First-principles data

Crystal; Symmetry; System; Functional; Remark; Result; measured
BaH2; Pnma; Y-for-Ba substitution, 1 in 8; hybrid DFT (HSE06); -; "calculated largest Eg near the Fermi energy 2.882 eV; calculated HOMO-LUMO gap 0.291 eV; maximum local spin moment 0.040 μB"; -
GeSiO4; C2221; N-for-O substitution (site 2 of 2), 1 in 16; HSE06@PBE; doubtful; calculated largest Eg near the Fermi energy 3.047 eV; -
LiH2N; C2; -; PBE0@PBE; -; "calculated largest Eg near the Fermi energy 5.640 eV; calculated HOMO-LUMO gap 5.640 eV"; -
zircon-type LaPO4; -; -; DFT (PBEsol); -; "calculated largest Eg near the Fermi energy 4.794 eV; calculated HOMO-LUMO gap 4.794 eV"; LaPO4 (P21/c): band gap = 8.7 eV
H2Al2SO3; -; neutral S vacancy in a sheet, 32-atom cell; HSE06@PBE; -; "calculated largest Eg near the Fermi energy 4.000 eV; calculated HOMO-LUMO gap 4.000 eV"; -
wurtzite-stannite Cu2CdGeS4; Pmn21; -; DFT (PBE); -; "calculated largest Eg near the Fermi energy 0.511 eV; calculated HOMO-LUMO gap 0.511 eV"; band gap = 2.05 eV (orthorhombic wurtzite-like, quoted from earlier experiment)
Se; P3121; neutral Se interstitial, 27-atom cell; hybrid DFT (HSE06); -; "calculated largest Eg near the Fermi energy 1.041 eV; calculated HOMO-LUMO gap 1.041 eV"; undoped Se (grey (trigonal), P3121): band gap = 1.8 eV
NbVO5; Pnma; Sn-for-vanadium substitution, 1 in 4; hybrid DFT (HSE06); -; "calculated largest Eg near the Fermi energy 2.140 eV; calculated HOMO-LUMO gap 0.000 eV"; -
GeC7; P-43m; -; HSEsol; -; "calculated largest Eg near the Fermi energy 3.376 eV; calculated HOMO-LUMO gap 3.376 eV"; -
ZnHfF6; Fm-3m; Al-for-Zn substitution, 1 in 4; DFT (PBE); -; "calculated largest Eg near the Fermi energy 5.970 eV; calculated HOMO-LUMO gap 0.000 eV"; -
GaTiTaO6; P42nm; neutral O vacancy (site 2 of 3), 36-atom cell; DFT (PBE); -; "calculated largest Eg near the Fermi energy 0.989 eV; calculated HOMO-LUMO gap 0.989 eV"; -
MgZn5O6; Cm; -; r2SCAN+D3(BJ); -; "calculated largest Eg near the Fermi energy 1.615 eV; calculated HOMO-LUMO gap 1.615 eV"; -
rhombohedral LiNbO3; R3c; -; PW91; -; "calculated largest Eg near the Fermi energy 3.432 eV; calculated HOMO-LUMO gap 3.432 eV"; optical gap = 3.81 eV (powder, direct allowed Tauc fit, UV-Visible Tauc plot)
Ga2AlN3; P3m1; As-for-N substitution (site 3 of 6), 1 in 18; mBJ; -; "calculated largest Eg near the Fermi energy 2.550 eV; calculated HOMO-LUMO gap 2.550 eV"; Ga2AlN3 (alloy, P63mc): band gap = 4.09 eV (film, photoluminescence peak)
Y2TaNbO8; P1; P-for-O substitution (site 3 of 8), 1 in 16; DFT (r2SCAN); -; "calculated largest Eg near the Fermi energy 0.883 eV; calculated HOMO-LUMO gap 0.826 eV"; -
Al4As3Sb; R3m; P-for-As substitution (site 2 of 3), 1 in 12; HSE03; -; "calculated largest Eg near the Fermi energy 1.143 eV; calculated HOMO-LUMO gap 1.143 eV"; -
MgZn2O3; Cmc21; N-for-O substitution (next to 2 Mg and 2 Zn), 5.56% N; HSE06@PBE; doubtful; calculated largest Eg near the Fermi energy 1.414 eV; MgZn2O3 (alloy, P63mc): band gap = 3.99 eV (film, optical transmission)
Ge2SiN4; I-42d; In-for-Ge substitution, 1 in 8; hybrid DFT (HSE06); -; "calculated largest Eg near the Fermi energy 3.127 eV; calculated HOMO-LUMO gap 0.000 eV; total spin moment per cell 1 μB; maximum local spin moment 0.190 μB"; -
Cu3In2AlO6; C2/m; neutral In vacancy, 36-atom cell; DFT (PBE); doubtful: the moment doesn't fit the electron count, so bands are partly filled on this k-mesh; "calculated largest Eg near the Fermi energy 1.334 eV; calculated HOMO-LUMO gap 0.000 eV"; -
GeSb2Se4; R3m; -; optB88-vdW; -; "calculated largest Eg near the Fermi energy 0.277 eV; calculated HOMO-LUMO gap 0.277 eV"; -
Hf3ZrS8; C2/m; -; hybrid DFT (HSE06); -; "calculated largest Eg near the Fermi energy 1.533 eV; calculated HOMO-LUMO gap 1.533 eV"; -
sphalerite-type CdTe; -; Ag-for-Cd substitution, 1 in 16; DFT (PBEsol); -; "calculated largest Eg near the Fermi energy 0.606 eV; calculated HOMO-LUMO gap 0.000 eV"; undoped CdTe (F-43m): band gap = 1.49 eV (300 K)
θ-Al2O3; C2/m; -; HSE06@PBE; -; "calculated largest Eg near the Fermi energy 6.287 eV; calculated HOMO-LUMO gap 6.287 eV"; band gap = 7.4 eV (θ)
scheelite-type ZrSiO4; -; Lu-for-Zr substitution, 1 in 4; DFT (PBEsol); -; "calculated largest Eg near the Fermi energy 3.929 eV; calculated HOMO-LUMO gap 0.000 eV"; undoped ZrSiO4 (I41/amd): band gap = 7.1 eV (estimate from synchrotron-excited luminescence spectra)